First-principles data

3R-GaSe by HSE06+D3 -> computed smallest valence-to-conduction band separation at the same k-point 1.81 eV, computed E_g (with SOC) 1.71 eV, crystal density 5.21 g cm⁻³, E_hull (compound itself excluded from the hull) -85 meV per atom [experimental value: band gap = 2.1 eV (Photoluminescence), band gap = 2.0 eV; GaSe (phase not stated): density = 5.03 g/cm³ (298 K)]
AsNdSe (Pnma, no. 62) by HSE06 (remark: 4f levels left out) -> computed smallest valence-to-conduction band separation at the same k-point 0.96 eV, computed E_g (with SOC) 0.51 eV
Bi2Ge2O7 (P21/c) by HSE06 -> computed smallest valence-to-conduction band separation at the same k-point 4.86 eV
BaIr2O6 (P-31m) by HSE06 -> computed smallest valence-to-conduction band separation at the same k-point 1.38 eV
Cl4SSeSnZn2 (Pmm2, no. 25) by HSE06 -> computed smallest valence-to-conduction band separation at the same k-point 2.17 eV, computed E_g (with SOC) 1.84 eV
CHgN2 (P21/c, no. 14) by HSE06 -> computed smallest valence-to-conduction band separation at the same k-point 3.48 eV, computed E_g (with SOC) 3.24 eV
CsGeSe2 (C2/m) by HSE06 -> computed smallest valence-to-conduction band separation at the same k-point 2.25 eV, computed E_g (with SOC) 2.07 eV
vacancy-ordered double perovskite Cs2I6Te by HSE06 -> computed smallest valence-to-conduction band separation at the same k-point 2.13 eV
FeN (P63mc, no. 186) by HSE06 -> computed smallest valence-to-conduction band separation at the same k-point 2.42 eV
NdNOF4 (P21/m) by r²SCANh (remark: 4f levels left out) -> computed smallest valence-to-conduction band separation at the same k-point 4.40 eV
iseite (Mn2Mo3O8) by r²SCANh -> computed smallest valence-to-conduction band separation at the same k-point 2.18 eV, crystal density 5.91 g cm⁻³ [experimental value: density = 5.75 g/cm³ (pycnometry)]
Zn2VO4 (Imma) by r²SCAN+U -> computed smallest valence-to-conduction band separation at the same k-point 1.32 eV
BaGeO9Sr2Ti2 (P4/mmm, no. 123) by HSE06 -> computed smallest valence-to-conduction band separation at the same k-point 3.67 eV, computed E_g (with SOC) 3.29 eV
Cu2HgSeSiTe3 (Cm, no. 8) by HSE06 -> computed smallest valence-to-conduction band separation at the same k-point 0.81 eV
CsNdO2 (P63/mmc, no. 194) by HSE06 (remark: 4f levels left out) -> computed smallest valence-to-conduction band separation at the same k-point 4.32 eV
LiNb3O8 (P21/c, no. 14) by HSE06 -> computed smallest valence-to-conduction band separation at the same k-point 4.69 eV [experimental value: band gap = 3.76 eV (powder, diffuse reflectance)]